Within MS0, La2Sc3P4As [Imm2] is found to have a density of states within about 0.4 eV of the Fermi level of 0.100 states/eV per atom and an energy of mixing from La5P4As and Sc5P4As in the Immm structure of 116.1 meV/atom.
Within r2SCAN+rVV10, Ga2SnSi3O11 [P1] is found to have a formation energy of -2.44 eV/atom.
Within HSE06+BSE, BaHfP2O8 [C2/m] (-1.5% uniaxial strain along [001]) is found to have a binding energy of the lowest direct exciton of 1.339 eV, an energy of the lowest bright exciton of 5.722 eV and a refractive index at 589 nm with excitons of 1.781.
Within PBEsol+D3(BJ), C5P4 [R3c] is found to have a hole mass (harmonic mean over directions) of 1.401 m_e.
Ca3Al2Te6 [R3] (-3% biaxial strain in the (0001) plane, other dimensions held) was studied in PBEsol (remark: doubtful), where its static dielectric constant equals 13.4.
Within PET-OMAD-S+D3(BJ) (machine-learned potential), rutile-type SiO2 (-3% uniaxial strain along [100]) is found to have a volume of 7.7 Å³/atom. Measurements on unstrained SiO2 (P42/mnm) find a volume of 7.77 Å³/atom (diffraction).
In3Ga2Bi2 [C2/m] was studied in PBEsol (remark: without LO-TO splitting), where its highest zone-center phonon equals 206 cm-1.
ScIn3O6 [R3] (on the lattice of YIn3O6) was studied in HSE06, where its calculated smallest direct gap equals 3.417 eV.